Computed values

Crystal & Symmetry & Case & Theory & Result & experiment \\
\hline
Ta₃TiSi₈ & C222, orthorhombic & -2.4% uniaxial deformation along [010] & WC & average DOS within approximately ±0.4 eV of the Fermi level 0.306 states/eV per atom; E_strain 8.469 meV/atom; uniaxial stress (tension positive) -8.373 GPa & - \\
InAlGaAs₃ & Cm, monoclinic & - & HSE06@PBE & theoretical E_g 0.90 eV & - \\
SrSnS₃ & Pnma, orthorhombic & uniaxially strained by +4.5% along [100], zero transverse strain & PBEsol & harmonic mean of the directional hole effective masses 0.813 mₑ; E_strain 8.447 meV/atom; uniaxial stress (tension positive) 2.655 GPa & - \\
TaNbAsP & Imm2 & -3.6% biaxial strain in the (010) plane & PW91 & average DOS within approximately ±0.2 eV of the Fermi level 0.136 states/eV per atom & - \\
hexagonal CdTe & - & - & LDA & theoretical E_g 0.44 eV & CdTe (P63mc): band gap 1.47 eV (film, UV-Vis absorption) \\
ScGaAlN₃ & I4mm, tetragonal & (001) in-plane biaxial strain of -3%, no out-of-plane cell relaxation & CHGNet 0.3.0+D3(BJ) (machine-learned potential) & E_strain 26.26 meV/atom; mean in-plane stress (negative in compression) -16.23 GPa & - \\
Cu₃FeSb₂ & P4mm, tetragonal & - & PBE & V/N 16.5 Å³ per atom & - \\
ordered In₀.₇₅Al₀.₂₅N & Pm, monoclinic & uniaxially strained by -2.25% along [010], zero transverse strain & PBE & mean NN distance 2.024 Å; minimum distance from In to its nearest neighbors 2.118 Å; longest In bond length in the first coordination shell 2.225 Å & - \\